Computed values

formula; case; theory; remark; result; expt.
fcc titanium; -; revTPSS; -; "density of states within about 0.2 eV of the Fermi energy 1.623 states/eV per atom; avg. Fermi velocity v_F 3.506 10⁵ m/s; Hill shear modulus 42.69 GPa; Hill-averaged Young's modulus 114.2 GPa; single-crystal elastic constant C11 146.0 GPa; single-crystal elastic constant C12 102.4 GPa"; "Ti (P63/mmc): Young's modulus 116 GPa (ultrasonic pulse-echo); Ti (α, P63/mmc): shear modulus 45.6 GPa"
Laves phase Bi2Cs; in the unit cell of RbBi2; DFT-PBEsol; doubtful: the k-mesh, or the interpolation on it, may be too coarse; density of states within about 0.2 eV of the Fermi energy 0.723 states/eV per atom; -